SCAN gives In₃PAs₂ [#119] a calculated E_gap of 0.2 eV. Experiment gives In3PAs2 (alloy, F-43m) a band gap of 0.7 eV (0 K, transmission edge and photoluminescence).
PBEsol gives LaPt₄In intermetallic [#216] (ε_biax = +1% in the (001) plane) a calculated E_gap of 0.0 eV.